Calculated properties

| formula | space group | system | theory | remark | result | experimental value |
|---|---|---|---|---|---|---|
| GaNbS2Se2 | Pm, no. 6 | 2D sheet, 2 layers thick | HSE06 | - | calculated VBM–CBM gap 0.00 eV | - |
| alpha-MoO3 | Pnma | - | HSE06@PBE | - | calculated minimum direct energy gap 4.266 eV | MoO3 (orthorhombic alpha-MoO3, Pnma): smallest direct gap 3.2 eV (nanostructure, diffuse reflectance spectroscopy) |
| HfZrTiGeO8 | Pmmm, no. 47 | - | MACE-MPA-0 (machine-learned potential) | doubtful: the cell and its end members may not have kept one structure | mixing energy relative to Hf2TiGeO8 and Zr2TiGeO8 in the Pmmm structure -1.824 meV per atom | - |
| TiNbSi4 | Amm2, no. 38 | - | PET-OMAD-S (machine-learned potential) | - | formation enthalpy -0.61 eV/atom | - |
| Na4BrF3 | Pm-3m, no. 221 | - | PET-MAD-S 1.6 (machine-learned potential) | - | K_0 35 GPa | - |
| (10-11) hexagonal diamond tin surface | P6_3/mmc, no. 194 | 8.8 Å thick hydrogen-passivated film | PBEsol | - | surface energy referenced to the bulk and molecular H2 0.508 J m⁻² | - |
| (11-20) In4GaSb5 surface | R3m, no. 160 | 7.0 Å thin film | r2SCAN | - | calculated minimum direct energy gap 0.820 eV | bulk Ga0.2In0.8Sb (alloy, F-43m): band gap 0.23 eV (polycrystal, 300 K, electrical and optical) |
| (001) Ni2GeSi surface | P2_1, no. 4 | 13.8 Å thin film | PBE | - | vacuum work function 4.57 eV | - |